| Crystal | Space group | System | Theory | Volume [Å³ per atom] | experimental value |
|---|---|---|---|---|---|
| lithium caesium sulphate | P6_3 | - | PBEsol+D3 | 16 | CsLiSO4 (Pnma): volume = 16.25 Å³/atom (diffraction) |
| B1 magnesium monosulfide | - | - | DFT (PBEsol) | 18 | volume = 17.61 Å³/atom (diffraction) |
| ordered Pb3P0.5As1.5 | R-3m | (0001) biaxial strain, ε = +1.5% | PET-OMAD-S (machine-learned potential) | 33 | - |
| GeSiSn | Pmm2 | [001] axis strained uniaxially by -0.75% | PET-OMAD-S (machine-learned potential) | 25 | - |
| bismuth antimonide (Bi5Sb3) | R3m | [11-20] axis strained uniaxially by +1.6% | PW91 | 35 | - |
| Pt3S2Se3Te | R3 | - | DFT (PBEsol) | 20 | - |
| tungsten molybdenum silicide (WMo2Si6) | C222 | [010] axis strained uniaxially by -3% | PET-OMAD-S (machine-learned potential) | 13 | - |
| indium gallium phosphide (In3Ga4P7) | R3m | (0001) biaxial strain, ε = -3% | GFN1-xTB (tight binding) | 23 | - |
| Nb2RuIrO8 | Cmmm | - | DFT (PBE) | 11 | - |
| Mo3Co intermetallic | P4/mmm | - | EAM (force field) | 15 | - |
| BrHg2P | R3m | (0001) biaxial strain, ε = -1.5% | DFT-LDA | 27 | - |
| rock salt scandium(III) nitride | - | - | r2SCAN meta-GGA | 11 | volume = 11.39 Å³/atom (diffraction) |
| Ge5SiN8 | F-43m | - | PET-OMat-S (machine-learned potential) | 10 | - |
| ordered GaP0.5As0.5 | P3m1 | - | DFT (PBE) | 22 | - |
| tantalum vanadium oxide (TaVO5) | P2/m | - | MS2 | 11 | TaVO5 (Pnma): volume = 16.19 Å³/atom (diffraction) |
| CdSe | Fm-3m | - | DFT (PBE) | 24 | CdSe (P63mc): volume = 28.05 Å³/atom (diffraction) |